Ti3VNiZn (Imm2) was studied in BEEF-vdW, where its formation energy from the elements equals -0.14 eV per atom.
tetragonal HfTiAl$_2$ (P4/mmm, #123) was studied in SevenNet-0 (machine-learned potential), where its formation energy from the elements equals -0.42 eV per atom.
rhombohedral Ti$_2$IrAl$_3$ (R$\bar{3}$m, #166) was studied in DFT-PBEsol, where its formation energy from the elements equals -0.60 eV per atom.
tetragonal Ga$_2$AlP$_2$As (I$\bar{4}$m2, #119) was studied in SCAN, where its formation energy from the elements equals -0.52 eV per atom.
Within DFT-r2SCAN, tetragonal Ni$_2$GeS$_4$ (I$\bar{4}$2m, #121) (remark: doubtful: a missing or small moment may come from starting with too little spin, or none) is found to have a formation energy from the elements of -0.35 eV per atom.
PbGe3O8 (P2/m) was studied in DFT-PBEsol, where its formation energy from the elements equals -1.45 eV per atom.
Within optB88-vdW, NiAs-type SnCu (P63/mmc) is found to have a formation energy from the elements of 0.05 eV per atom.
Within RPA@PBEsol, L12 AlCu$_3$ (Pm$\bar{3}$m, #221) (remark: doubtful: it includes the strain energy of another functional's geometry) is found to have a formation energy from the elements of -0.19 eV per atom. Experimentally, AlCu3 (phase not stated) has a formation enthalpy of -0.182 eV/atom (298 K).
cubic Cu$_3$AsSe$_4$ (P$\bar{4}$3m, #215) was studied in DFT-HSE06, where its formation energy from the elements equals -0.22 eV per atom. Measurements on Cu3AsSe4 (I-42m) find a formation enthalpy of -150 kJ/mol (at 298 K, by electromotive force measurements).
Zr2Zn2Al3In (Fmmm) was studied in DFT-PBEsol, where its formation energy from the elements equals -0.43 eV per atom.
Within DFT-PBEsol, monoclinic WTaAl$_6$ (C2/m, #12) is found to have a formation energy from the elements of -0.22 eV per atom.
Within revTPSS, tetragonal AgY$_2$ (P4/mmm, #123) (remark: doubtful: it includes the strain energy of another functional's geometry) is found to have a formation energy from the elements of -0.18 eV per atom.
Within DFT-r2SCAN, rhombohedral LaY$_3$O$_6$ (R3, #146) is found to have a formation energy from the elements of -3.79 eV per atom.
tetragonal TiRu$_4$Al$_3$ (P4/mmm, #123) was studied in DFT-r2SCAN, where its formation energy from the elements equals -0.80 eV per atom.
tetragonal TaZr$_4$Zn$_3$ (P4/mmm, #123) was studied in r2SCAN-L, where its formation energy from the elements equals -0.18 eV per atom.
YZn2Ga (Amm2) was studied in SOGGA (remark: doubtful: it includes the strain energy of another functional's geometry), where its formation energy from the elements equals -0.47 eV per atom.